Simulation summary

| crystal | space group | system | measured | functional | result |
|---|---|---|---|---|---|
| F1 In1 Na2 O2 | #164 | temperature: 300 | - | Boltzmann equation in r²SCAN | mean lattice thermal conductivity at 300 K by the Boltzmann equation in r2SCAN 8.67 W/(m K) |
| CsYZnSe3 | Cmcm | - | band gap 2.41 eV ((010) face, optical) | HSE06 | theoretical band gap 3.06 eV |
| Ba2 O6 Sn1 Ti1 | #99 | - | - | G0W0@r²SCAN | theoretical band gap by G0W0 to which the spectrum is moved 4.51 eV; theoretical band gap by G0W0 4.51 eV |
| Zn(SeCN)2 | P41212 | - | - | r2SCAN | static permittivity 4.2 |